DFT results

Formula; Space group; Case; experiment; Functional; Remark; c-axis κ_lat at 300 K [W m⁻¹ K⁻¹]
Mg3N2; P63/mmc; +1% (0001) biaxial strain; -; r²SCAN; doubtful; 14.31
ordered Mg0.25Cd0.5Zn0.25O; P3m1; -; -; r²SCAN; doubtful; 4.432
ordered Mg0.4Zn0.6S0.8Te0.2; R3m; -; -; GGA-PBEsol; doubtful; 1.971
2H-MoTe2; P63/mmc; -; thermal conductivity = 2.5 W/(m K) (single crystal, along c, 300 K, TDTR); rVV10; doubtful; 2.344
Mg2CdO3; P-3m1; -1.6% (10-10) biaxial strain; -; GGA-PBEsol; doubtful; 8.103
AlSiS; R-3m; -; -; r²SCAN+rVV10; doubtful; 3.474
ZrOTe; P4/nmm; -; -; GGA-PBEsol; doubtful; 1.316
Li2Be2PBi; P4mm; -; -; GGA-PBEsol; doubtful: two programs disagree under PBEsol; 2.180
LiPbNO; R3m; -; -; GGA-PBEsol; doubtful: two programs disagree under PBEsol; 5.609
Ca3BSbO3; P63/mmc; -; -; r²SCAN; doubtful; 3.227
In2Ga2Al3As7; R3m; -; -; GGA-PBEsol; doubtful; 8.692
Mg3Zn4Te7; R3m; -; -; r²SCAN; doubtful; 8.471